Calculated properties

Cl5Cs2FPb2 in Amm2 / HSE06@PBE / computed energy gap: 3.30 eV
MgO2Sn(010) in P2_1/m, slab thickness = 5.3 Å / DFT (PBEsol) / ionization potential: 4.52 eV
zinc-blende InP in F-43m / DFT (PBEsol) / Hill-averaged shear modulus GH: 32.44 GPa / E_Hill: 83.97 GPa / stiffness matrix element C11: 95.99 GPa / stiffness matrix element C12: 54.02 GPa / stiffness matrix element C44: 43.44 GPa / Poisson's ratio νH in the Hill approximation: 0.294; vs measured: shear modulus 34.3 GPa (isotropic average of measured elastic constants), Young's modulus 95 GPa (polycrystal), C11 102.2 GPa (single crystal, 298 K), C12 57.6 GPa (cubic ZnS structure), C44 46 GPa (single crystal, 298 K), Poisson's ratio 0.36
IrO4Ti, (100) surface slab, ~10 Å thick ({110} of the parent tetragonal lattice), outermost O replaced by Se / DFT-LDA / density of states within about 0.2 eV of the Fermi energy: 0.609 states/eV per atom
tungsten digermanide(001) in I4/mmm, slab thickness = 16.6 Å / DFT (PBE) / computed energy gap: 0.00 eV
GeN8Si4Zr in Pm / DFT-LDA / directional harmonic mean hole mass ⟨1/mh*⟩⁻¹: 1.166 mₑ
GaInSSe in P3m1, two-dimensional crystal, 2 ML / PBE+D3(BJ) / ionization potential: 5.84 eV
BBe2F2KO3 in R32, As_{O}, 1 in every 12 substituted / TPSS / computed largest gap near EF: 3.052 eV / computed HOMO-LUMO gap: 1.131 eV; vs measured: undoped BBe2F2KO3 (R32): optical gap 8.43 eV (UV absorption edge)
MgScB4 in Pmmm / DFT (PBEsol) / lattice constant a: 3.107 angstrom / cell length b: 3.496 angstrom / c: 5.316 angstrom
AlN3Sc2(10-10) in P-3m1, slab thickness = 8.1 Å / PW91 (remark: doubtful: it includes the strain energy of another functional's geometry) / surface energy per unit area: 2.91 J/m^2
GeNi2Si(100) in Pmn2_1, slab thickness = 8.5 Å / DFT (PBE) / average nearest-neighbor distance ⟨dNN⟩: 2.296 angstrom / separation of the film's two opposite outermost atomic planes: 6.896 angstrom / minimum interatomic distance: 2.243 angstrom
Ge2O8SiSn in C2 / DFT (PBEsol) / directional harmonic mean hole mass ⟨1/mh*⟩⁻¹: 3.353 mₑ / Hill-averaged shear modulus GH: 19.41 GPa / E_Hill: 39.93 GPa / highest zone-center phonon frequency of the computed cell: 1028 cm⁻¹ / ΔH_mix relative to SnSi3O8 (C2) and SnGe3O8 (C2): 4.497 meV atom⁻¹ / Poisson's ratio νH in the Hill approximation: 0.028
Pt4Ru in Immm / DFT (PBEsol) / lattice constant a: 2.749 angstrom / cell length b: 3.871 angstrom / c: 13.77 angstrom / D_calc: 19.97 g/cm³ / average nearest-neighbor distance ⟨dNN⟩: 2.700 angstrom / minimum interatomic distance: 2.666 angstrom
hexagonal close-packed ruthenium(10-10), slab thickness = 4.7 Å / DFT (PBE) / density of states within about 0.2 eV of the Fermi energy: 1.529 states/eV per atom
rock-salt barium oxide(001), slab thickness = 14.0 Å / HSE06@PBE / CBM depth below vacuum: 0.92 eV; vs measured: BaO (Fm-3m): electron affinity 1 eV (single crystal, approximate value, optical)
In4SSe2Te in Cm, two-dimensional crystal, 1-layer / PBE+D3(BJ) (remark: doubtful) / ionization potential: 5.50 eV
ferroelectric lithium niobate(11-20) in R3c, slab thickness = 10.3 Å / HSE06@PBE / ionization potential: 8.14 eV
Nb2S2SeTe, two-dimensional crystal / HSEsol (remark: doubtful: this k-mesh is coarse for a metal) / work function: 5.82 eV
CGeSn2 in R3m / MACE-MPA-0 (machine-learned potential) / formation enthalpy: 0.58 eV atom⁻¹
Al3Cu2In(110) in Fmm2, slab thickness = 8.6 Å / WC (remark: doubtful: it includes the strain energy of another functional's geometry) / surface energy per unit area: 1.16 J/m^2
silver(001) in Fm-3m, slab thickness = 10.1 Å / LDA (VWN) / density of states within about 0.2 eV of the Fermi energy: 0.257 states/eV per atom
potassium tetrabromopalladate(II) in P4/mmm / PET-OMAD-S (machine-learned potential) / formation enthalpy: -1.27 eV atom⁻¹; vs measured: formation enthalpy -938.1 kJ/mol (298.15 K, National Bureau of Standards selected thermochemical value)
bismuth bromide in P-31m / HSE03 / computed lowest direct bandgap: 3.148 eV
Ruddlesden–Popper Ba3O7Zr2, As_{O} (site 2 of 3), 14.3% As-doped / DFT (PBE) (remark: doubtful) / total magnetization of the cell: 0.014 μ_B / max. atomic spin moment ms: 0.006 μ_B
BaCd2P2(11-20) in P-3m1, slab thickness = 4.5 Å / DFT (r2SCAN) / surface energy per unit area: 0.64 J/m^2
Ti8CN3 in Cmmm, (100) surface, 3.5 Å film / DFT-LDA / work function: 3.13 eV
AlInSb2(11-20) in R3m, slab thickness = 4.5 Å / DFT (r2SCAN) (remark: doubtful: it includes the strain energy of another functional's geometry) / surface energy per unit area: 0.44 J/m^2
YScO3 in R3c / DFT (PBE) / εs: 19.8; vs measured: YScO3 (amorphous): static permittivity 17 (film)
C2NbTa in P4/mmm / r²SCAN+SOC / computed energy gap: 0.00 eV
Nb2CN in Pmmn, neutral N vacancy, 32-atom cell, from the pure elements / PET-OMAD-S (machine-learned potential) / formation enthalpy: 1.42 eV
6R-lead iodide in R-3m, two-dimensional crystal, 3 ML / HSE06@PBE / computed energy gap: 2.98 eV; vs measured: PbI2 (P63mc): optical gap 2.58 eV (nanostructure, 3 layers, 3 nm, 4 K, exciton photoluminescence peak wavelength)
anatase-type tin dioxide(100), slab thickness = 4.0 Å / DFT (r2SCAN) (remark: doubtful: it includes the strain energy of another functional's geometry) / surface energy per unit area: 1.10 J/m^2